DFT results

According to DFT (LDA), WTi2VS8 (Cmm2, #35) ((001) plane strained biaxially by +3.6%, remaining dimensions unchanged) has a N(E) within ~0.4 eV of E_F of 0.643 states/eV per atom, an E_strain of 35.66 meV atom⁻¹ and a mean in-plane stress (negative in compression) of 7.978 GPa. According to DFT-r2SCAN, TaNb3Co8 (P3m1) (spins ferromagnetic) has a N(E) within ~0.4 eV of E_F of 1.317 states/eV per atom, a DOS spin polarization near E_F of -12.32 % and a largest single-site spin moment (m_max) of 1.465 μB. According to DFT (LDA), FeGeSi (Fmmm) (+1.5% biaxial strain in the (001) plane) has a N(E) within ~0.4 eV of E_F of 0.460 states/eV per atom and a largest single-site spin moment (m_max) of 1.275 μB. According to DFT (LDA), orthorhombic LaTiO3 has a N(E) within ~0.4 eV of E_F of 0.449 states/eV per atom. At the DFT-r2SCAN level, Hf5NbC6 (C2/m, #12) (under biaxial strain of +2% in the (001) plane) shows a N(E) within ~0.4 eV of E_F of 0.165 states/eV per atom and a mean in-plane stress (negative in compression) of 11.11 GPa. At the PBE+D3(BJ) level, AgSbOTe (P3m1, #156) (constrained to the AgSbOSe lattice) shows a N(E) within ~0.4 eV of E_F of 0.375 states/eV per atom. According to DFT-PBEsol, CuFe2Co2Ni7 (P-4m2) (+3.38% shear strain between [110] and [001]) has a N(E) within ~0.4 eV of E_F of 0.993 states/eV per atom, a DOS spin polarization near E_F of -55.16 %, a largest single-site spin moment (m_max) of 2.632 μB, an E_strain of 5.805 meV atom⁻¹ and a shearing stress (τ) of 5.196 GPa. Experimentally, PdCrO2 (R-3m) has an ordered moment of 2.2 μB (for Cr, at 2 K, by neutron diffraction, on a single crystal). At the revPBE level, PdCrO2 (C2/m, #12) (uniaxially strained by -3% along [010]) shows a N(E) within ~0.4 eV of E_F of 0.298 states/eV per atom and a largest single-site spin moment (m_max) of 2.541 μB. According to DFT-r2SCAN, CeYCo6B4 (P6/mmm) (+1.5% biaxial strain in the (0001) plane) has a N(E) within ~0.4 eV of E_F of 0.566 states/eV per atom and a mean in-plane stress (negative in compression) of 5.146 GPa. According to DFT-r2SCAN, Ta5Pt3Si8 (Pm) has a N(E) within ~0.4 eV of E_F of 0.358 states/eV per atom. At the r2SCAN+SOC level, NbZrMo2Si8 (Amm2, #38) shows a N(E) within ~0.4 eV of E_F of 0.380 states/eV per atom. In experiments on unstrained NaVO2 (C2/m), the ordered moment is 0.98 μB (powder, for V). According to vdW-DF, NaVO2 (C2/m, #12) (under biaxial strain of +1% in the (001) plane) has a N(E) within ~0.4 eV of E_F of 0.547 states/eV per atom and a largest single-site spin moment (m_max) of 1.629 μB. According to DFT-PBE, Hf3Ti2Ga3 (P6_3/mcm, #193) has a N(E) within ~0.4 eV of E_F of 0.853 states/eV per atom, a DOS spin polarization near E_F of -4.19 % and a largest single-site spin moment (m_max) of 0.190 μB. At the PBE+D3(BJ) level, SnCSi2Te8 (P3m1, #156) shows a N(E) within ~0.4 eV of E_F of 0.725 states/eV per atom. According to DFT-PBE, MnFeP2 (Pmn2_1, #31) has a N(E) within ~0.4 eV of E_F of 0.669 states/eV per atom, a DOS spin polarization near E_F of -33.59 % and a largest single-site spin moment (m_max) of 0.758 μB. At the DFT-PBEsol level, cubic Mo4GaSe8 ((001) plane strained biaxially by +1.6%, remaining dimensions unchanged) (remark: doubtful) shows a N(E) within ~0.4 eV of E_F of 0.380 states/eV per atom. According to TPSS, Pt3CoSi4 (P2_1/m, #11) (under biaxial strain of +3% in the (010) plane) has a N(E) within ~0.4 eV of E_F of 0.281 states/eV per atom, an E_strain of 17.54 meV atom⁻¹ and a mean in-plane stress (negative in compression) of 6.051 GPa. According to DFT-PBEsol, RuCuAl2 (Amm2, #38) (under biaxial strain of -2% in the (001) plane) has a N(E) within ~0.4 eV of E_F of 0.336 states/eV per atom, an E_strain of 7.376 meV atom⁻¹ and a mean in-plane stress (negative in compression) of -4.359 GPa. According to rev-vdW-DF2, SnSi3 (P3m1, #156) has a N(E) within ~0.4 eV of E_F of 0.159 states/eV per atom. According to DFT-PBE, Nb3HfO8 (Immm, #71) has a N(E) within ~0.4 eV of E_F of 0.306 states/eV per atom. At the rev-vdW-DF2 level, SnPt2Sb2Te6 (R3m, #160) (under biaxial strain of -2% in the (0001) plane) shows a N(E) within ~0.4 eV of E_F of 0.489 states/eV per atom, an E_strain of 2.864 meV atom⁻¹ and a mean in-plane stress (negative in compression) of -0.982 GPa. Experiment gives unstrained NiO (Fm-3m) an ordered moment of 2 μB (for Ni, bulk). At the DFT (LDA) level, NiO (Pmn2_1, #31) (constrained to the SnO lattice) shows a N(E) within ~0.4 eV of E_F of 1.261 states/eV per atom and a largest single-site spin moment (m_max) of 0.000 μB. At the DFT-PBE level, Mo2C (Pbcn) shows a N(E) within ~0.4 eV of E_F of 0.552 states/eV per atom. According to DFT-r2SCAN, WMo7N8 (P-6m2, #187) (uniaxially strained by -3% along [1-100]) (remark: doubtful: the average over energy may be far from the value at the Fermi level itself, and can even change the other way) has a N(E) within ~0.4 eV of E_F of 0.354 states/eV per atom.